Calculated properties

orthorhombic GaBF$_4$ (space group #60) / HSE06 hybrid DFT / calculated lowest direct bandgap 6.19 eV
CdZnSe2 (space group R3m) / HSE06 hybrid DFT / calculated lowest direct bandgap 1.67 eV; vs experiment: CdZnSe2 (alloy, F-43m): band gap 2.1 eV (experimental value quoted from Adachi's 2009 compilation)
monoclinic CsNbB$_2$O$_6$ (space group #8) / HSE06 hybrid DFT / calculated lowest direct bandgap 5.31 eV
tetragonal KTlSe (space group #129) / HSE06 hybrid DFT / calculated lowest direct bandgap 2.28 eV / mass density 5.14 g/cm³ / E$_{compound}$ − E$_{competing}$ phases 76 meV per atom
rhombohedral Cs$_2$TlBiI$_6$ (space group #148) / HSE06 hybrid DFT / calculated lowest direct bandgap 2.11 eV
orthorhombic BaAu$_2$P$_4$ (space group #70) / r2SCAN+rVV10 / calculated lowest direct bandgap 0.86 eV
tetragonal CrSeBr (space group #131) / HSE06 hybrid DFT / calculated lowest direct bandgap 0.85 eV
monoclinic NaN$_3$ / HSE06 hybrid DFT / calculated lowest direct bandgap 5.80 eV
tetragonal Be$_3$WN$_4$ (space group #121) / r2SCAN meta-GGA / calculated lowest direct bandgap 3.72 eV
wurtzite MgTe / r2SCAN+rVV10 / calculated lowest direct bandgap 3.15 eV; vs experiment: band gap 3.49 eV (β, wurtzite, direct)
monoclinic AgSb$_2$Se$_3$Cl (space group #11) / r2SCAN+rVV10 / calculated lowest direct bandgap 0.76 eV
CsK2BiF6 (space group Pmmm) / HSE06 hybrid DFT / calculated lowest direct bandgap 6.35 eV / mass density 4.49 g/cm³ / E$_{compound}$ − E$_{competing}$ phases 76 meV per atom